DFT results

We ran PBEsol on triclinic BaCaGe4O10 (P1) and found that its mean electronic relative permittivity is 4.057 and its long-wavelength refractive index (mean over directions) is 2.014. We ran r²SCAN on orthorhombic BeCdSSe (Pmc21) and found that its mean electronic relative permittivity is 5.691 and its long-wavelength refractive index (mean over directions) is 2.385. When B5P2AsBiSb (P1) is calculated with PBEsol, the mean electronic relative permittivity is 11.80 and the long-wavelength refractive index (mean over directions) is 3.435. We ran PBEsol on rhombohedral Ga2AlBP4 (R3m) (-1.5% biaxial strain parallel to (11-20)) (remark: doubtful) and found that its mean electronic relative permittivity is 10.15 and its long-wavelength refractive index (mean over directions) is 3.185. When La2InGaO6 (R-3) is calculated with PBEsol, the mean electronic relative permittivity is 5.001, the long-wavelength refractive index (mean over directions) is 2.236 and the birefringence (extraordinary less ordinary index) is -0.102. We ran PBEsol on tetragonal K2CdSiTe4 (I-42m) (+2.4% shear, axes [110] and [001]) (remark: doubtful) and found that its mean electronic relative permittivity is 7.363 and its long-wavelength refractive index (mean over directions) is 2.713. When monoclinic AcLuO3 (Cm) is calculated with PBEsol (remark: doubtful: the cell's symmetry or starting geometry may have kept it from a lower structure), the mean electronic relative permittivity is 4.655. When orthorhombic RbNaTiO3 (Cmcm) is calculated with PBEsol, the mean electronic relative permittivity is 3.417 and the long-wavelength refractive index (mean over directions) is 1.849. When orthorhombic MgZn3TeS2Se (Amm2) is calculated with r²SCAN (remark: doubtful), the mean electronic relative permittivity is 5.809 and the long-wavelength refractive index (mean over directions) is 2.410. We ran HLE16 on orthorhombic CdP2 (uniaxially strained by -1.5% along [010]) and found that its mean electronic relative permittivity is 7.169 and its long-wavelength refractive index (mean over directions) is 2.678. Experiment gives unstrained CdP2 (P43212) a refractive index of 3.422 (single crystal, at 632.8 nm, in the basal plane, 293 K). Experiment gives unstrained CdP2 (tetragonal) an electronic permittivity of 7.7 (single crystal, along c, 300 K, infrared reflectivity oscillator fit). We ran PBEsol on monoclinic Ag2Au2SnPbO4 (C2) (+1% (001) biaxial strain, out-of-plane dimension fixed) (remark: doubtful) and found that its mean electronic relative permittivity is 9.404 and its long-wavelength refractive index (mean over directions) is 3.067. When InB4N3P2 (Imm2) is calculated with PBEsol (remark: doubtful), the mean electronic relative permittivity is 8.728 and the long-wavelength refractive index (mean over directions) is 2.954. We ran HLE16 on chalcopyrite AgAlSe2 (pressurized to 2 GPa) and found that its mean electronic relative permittivity is 4.924 and its long-wavelength refractive index (mean over directions) is 2.219. Experiment gives AgAlSe2 (chalcopyrite, I-42d) at ambient pressure a refractive index of 2.47. When tetragonal Sr3Sc2O5Se (P4/mmm) (at the lattice parameters of Sr3Sc2O5Te) is calculated with r²SCAN, the mean electronic relative permittivity is 4.332, the long-wavelength refractive index (mean over directions) is 2.081 and the birefringence (extraordinary less ordinary index) is 0.000. We ran r²SCAN on Ag3TiF7 (R3m) and found that its mean electronic relative permittivity is 3.447 and its long-wavelength refractive index (mean over directions) is 1.857. When Ba2CdO3 (C2/c) (on the lattice of Ba2ZnO3) is calculated with r2SCAN+D3(BJ), the mean electronic relative permittivity is 4.281 and the long-wavelength refractive index (mean over directions) is 2.069. We ran PBEsol on Mg2CdHgZnSe5 (Cm) (on the lattice of Mg2CdHgZnS5) (remark: doubtful) and found that its mean electronic relative permittivity is 6.787 and its long-wavelength refractive index (mean over directions) is 2.605. We ran r2SCAN+D3(BJ)-ATM on tetragonal Sr3Y2O6 (I4/mmm) (at the lattice parameters of Sr3Sc2O6) and found that its mean electronic relative permittivity is 3.743, its long-wavelength refractive index (mean over directions) is 1.935 and its birefringence (extraordinary less ordinary index) is 0.019. We ran r2SCAN+D3(BJ) on CsLiGa2S4 (I-4) and found that its mean electronic relative permittivity is 4.526, its long-wavelength refractive index (mean over directions) is 2.127 and its birefringence (extraordinary less ordinary index) is -0.051. When rhombohedral CdCN2 (R-3m) (+1% (0001) biaxial strain, out-of-plane dimension fixed) is calculated with LDA, the mean electronic relative permittivity is 4.580, the long-wavelength refractive index (mean over directions) is 2.140 and the birefringence (extraordinary less ordinary index) is 0.725. When tetragonal TiGeO4 (I41/a) is calculated with r2SCAN+D3(BJ)-ATM, the mean electronic relative permittivity is 5.917, the long-wavelength refractive index (mean over directions) is 2.433 and the birefringence (extraordinary less ordinary index) is -0.115. When trigonal SrPb2Te3 (P-3m1) is calculated with PBEsol (remark: doubtful), the mean electronic relative permittivity is 13.88 and the long-wavelength refractive index (mean over directions) is 3.726. When trigonal Mg2Zn4Se5Te (P3) is calculated with r²SCAN, the mean electronic relative permittivity is 5.768, the long-wavelength refractive index (mean over directions) is 2.402 and the birefringence (extraordinary less ordinary index) is -0.007. We ran r2SCAN+D4 on trigonal MgCdSSe (P3m1) and found that its mean electronic relative permittivity is 4.820 and its long-wavelength refractive index (mean over directions) is 2.195. We ran PBEsol on LuScB2O6 (R-3) (on the lattice of LuAlB2O6) and found that its mean electronic relative permittivity is 3.802, its long-wavelength refractive index (mean over directions) is 1.950 and its birefringence (extraordinary less ordinary index) is -0.088. When rock-salt TlI (at the lattice parameters of TlAt) is calculated with r²SCAN, the mean electronic relative permittivity is 4.999, the long-wavelength refractive index (mean over directions) is 2.236 and the birefringence (extraordinary less ordinary index) is 0.000. Experimentally, unstrained TlI (Cmcm) has an electronic permittivity of 7.7 (square of refractive index, labelled sodium D line) and a refractive index of 2.78 (at 589 nm, 298 K). We ran EV93 on Be4Si3CN8 (C2) (-2.4% uniaxial strain along [001]) and found that its mean electronic relative permittivity is 4.431 and its long-wavelength refractive index (mean over directions) is 2.105. We ran HLE16 on Cu2CdSiS4 (Pmn21) and found that its mean electronic relative permittivity is 5.118 and its long-wavelength refractive index (mean over directions) is 2.262. We ran PBEsol on monoclinic Ba5SrSe2Te4 (C2/m) and found that its mean electronic relative permittivity is 6.031 and its long-wavelength refractive index (mean over directions) is 2.456. We ran r2SCAN+D3(BJ)-ATM on trigonal Ag2LiRhH6 (P-3m1) and found that its mean electronic relative permittivity is 4.722 and its long-wavelength refractive index (mean over directions) is 2.173. When KRb3Sr4Bi2As2 (Imm2) is calculated with PBEsol (remark: doubtful), the mean electronic relative permittivity is 6.699 and the long-wavelength refractive index (mean over directions) is 2.588. We ran PBEsol on tetragonal YAgS2 (P-421m) (remark: doubtful) and found that its mean electronic relative permittivity is 8.257 and its long-wavelength refractive index (mean over directions) is 2.873.